| Compound | Space group | Case | Functional | Hole mass (harmonic mean over directions) [m_e] | experiment |
|---|---|---|---|---|---|
| tungsten(IV) selenide (WSe2) | No. 187 | +1.5% (0001) biaxial strain | TM | 0.890 | WSe2 (2H (Bernal-stacked) bilayer, P63/mmc): hole mass 0.38 m_e (few layers, 2 layers, scanning SET compressibility) |